Computed values

HISS run on Ni4GeSi3 (Pmn2_1), (010) facet, 10.4 Å film (remark: doubtful) finished: density of states within about 0.2 eV of the Fermi level = 0.230 states/eV per atom
r²SCAN run on NaLiS (P4/nmm), Pb substituting for Na, 25% Pb finished: lattice constant a = 4.031 Å, lattice constant c = 6.992 Å, mean distance from the doped site to its 9 nearest neighbours = 3.056 Å, change in volume per atom = 8.704 %
HSE06 run on HfIrCoAl (F-43m), (110) surface, 4.3 Å film (remark: doubtful: it includes the strain energy of another functional's geometry) finished: surface energy = 2.23 J/m²
r²SCAN run on Pb2HgO2Cl2 (C2/m), (110) surface, 7.3 Å film finished: electron affinity = 3.62 eV
HSE06 run on MgTe (Pmmn), (010) surface, 14.0 Å film finished: computed smallest direct gap = 3.217 eV [experiment: bulk MgTe (F-43m): band gap 3.6 eV]
PBEsol run on Y3Fe4Ga4 (I-42m), V_Ga^{0}, 33-atom cell, from the pure elements finished: defect formation energy = 2.43 eV
r²SCAN run on YAg8 (I4/mmm), (100) facet, 8.8 Å film finished: mean distance to the nearest neighbour = 2.857 Å, distance between the film's outermost nuclei = 7.315 Å, shortest distance between two atoms = 2.825 Å
SCAN run on Ga3Al3P4As2 (P3m1), V_Al^{0} (site 3 of 3), 48-atom cell (remark: doubtful: the moment doesn't fit the electron count, so bands are partly filled on this k-mesh) finished: computed widest gap near the Fermi level = 0.972 eV, computed gap between filled and empty levels = 0.000 eV